r2SCAN+rVV10 predicts that orthorhombic Na2AgP [Cmcm] has a min. optical phonon freq. (Γ point) of 70 cm-1 and a highest phonon frequency at Γ with the non-analytical term correction of 352 cm-1.

DFT (r2SCAN) predicts that Fe2CoB2 [P4/mbm] has a net magnetization of 1.25 μB/atom.

an independent-particle absorption spectrum (r2SCAN, shifted to HSE06's gap) gives tetragonal Cu3Ga3SiSe8 [P-4] a static birefringence Δn (IPA) of 0.022, a polarization anisotropy of the absorption onset of 0.02 eV, a long-wavelength refractive index (IPA) of 2.74, a high-frequency dielectric constant ε∞ in the independent-particle approximation of 7.48 and a theoretical blueshift of the optical absorption onset from the electronic band gap of 0.04 eV.

r2SCAN+rVV10, with independent particles predicts that orthorhombic TmPdP [Pnma] has a film extinction coefficient at 193 nm of 1.72 and a 193 nm refractive index (RI) of the film of 2.05.

HSE06+D3 predicts that orthorhombic GePSe [Pnna] has a formation energy per atom of -0.16 eV atom⁻¹.

DFT (r2SCAN) gives CaC2-type BaO2 a K0 of 77 GPa. Measurements on BaO2 (I4/mmm) find a bulk modulus of 105 GPa.

DFT (r2SCAN) predicts that orthorhombic Ba3Ga3Si(001) surface [Imm2] has a specific surface energy of 0.27 J/m^2.

DFT (r2SCAN) gives the (010) surface of Ag2ZnSiTe3S [Cm] a specific surface energy of 0.36 J/m^2.

r2SCAN+rVV10 predicts that the (102) surface of Cu2ZnGeTe4 [I-42m] has a specific surface energy of 0.53 J/m^2.

time-dependent r2SCAN predicts that hexagonal Sc5Ge3 [P6_3/mcm] has a TDDFT principal electron energy-loss peak position of 15.9 eV.

AMSET without the carriers' screening of phonons (r2SCAN's bands fitted to HSE06's, with spin-orbit coupling) predicts that α-KNO3 [Pnma] (temperature: 300, bands: hse06, carriers: holes, doping: 19) has an AMSET-predicted Seebeck coefficient α at nh = 10¹⁹ cm⁻³ and T = 300 K of 545 μV/K, an AMSET power factor S²σ at optimal hole doping at room temperature of 0.7 μW/(cm K²), a peak thermoelectric power factor (PF) for holes along the most favorable axis calculated with AMSET at room temperature of 1.3 μW/(cm K²), a p-type power factor anisotropy at room temperature (AMSET, best-axis peak over worst-axis value at the same doping) of 5.8 and a maximum p-type thermoelectric figure of merit at room temperature (assumed κL) of 0.02.

DFT (r2SCAN) predicts that TaCo2B2 [I4/mmm] has a formation energy per atom of -0.50 eV atom⁻¹.

DFT (r2SCAN) predicts that tetragonal Sr2RuN2 [I4/mmm] has a K0 of 73 GPa.

r2SCAN+rVV10 gives the (10-12) surface of Y3Te2S [P-3m1] a WF of 2.96 eV.

hybrid DFT (HSE06) predicts that Bi2Mg4O9 [P-3c1] has a theoretical min. direct gap of 3.03 eV, a density ρ of 6.40 g/cm^3 and a formation energy ΔEcp relative to the most competing phases of 20 meV atom⁻¹.

DFT (r2SCAN) predicts that rhombohedral Gd2Fe17C3 [R-3m] has a density ρ of 7.81 g/cm^3, a formation energy ΔEcp relative to the most competing phases of 37 meV atom⁻¹, a cohesive energy of 5.06 eV atom⁻¹ and an electronic DOS g(EF) of 0.50 per eV per atom.

DFT (r2SCAN) gives the (10-2) surface of Sc6InS3 [P21/m] a specific surface energy of 0.98 J/m^2.

strained cells' levels (r2SCAN, without spin-orbit coupling) gives monoclinic Zn2HfO4 [C2/m] a conduction-band deformation potential of 3.6 eV.

DFT (r2SCAN) predicts that tetragonal Cu2BeGeTe4 [I-4] has a formation energy per atom of -0.21 eV atom⁻¹.

DFT (r2SCAN) predicts that orthorhombic SrAgIn4(112) surface [Cmcm] has a WF of 3.81 eV.

hybrid DFT (HSE06) gives NaTaN2 [I-42d] a theoretical band gap of 3.79 eV.

r2SCAN+rVV10 predicts that rhombohedral ZnPbBiSb [R3m] has a K0 of 41 GPa.

Boltzmann equation in the hybrid HSE06 gives beta-Y2Si2O7 (temperature: 300) a direction-averaged lattice thermal conductivity κ_lat at room temperature from the HSE06 phonon BTE of 9.43 W/m-K, a LTC in the most thermally resistive direction at room temperature from the phonon Boltzmann equation at the HSE06 level of 7.31 W/m-K, a ratio of maximum to minimum directional lattice thermal conductivity at room temperature from the Boltzmann transport equation with HSE06 of 1.57, an average phonon linewidth-to-frequency ratio at room temperature from the Boltzmann transport equation with HSE06 of 1.58 % and a coherence (tunnelling) conductivity normalised to total κL at room temperature (HSE06 + BTE) of 3.00 %. As measured, Y2Si2O7 (C2/m) has a thermal conductivity of 6.3 W/(m K) (polycrystal, 295 K, steady-state thermoreflectance).

DFT (r2SCAN) gives tetragonal DyIr2Si2 [P4/nmm] a r2SCAN superconducting gap anisotropy on the Fermi surface of 41 %, a clean-limit coherence length (r2SCAN) of 202 nm, a λL (clean limit, r2SCAN) of 60 nm, a twice the first moment of the Eliashberg function α²F(ω) in r2SCAN of 245 meV² and a logarithmic average phonon frequency ω_log in r2SCAN of 12.4 meV.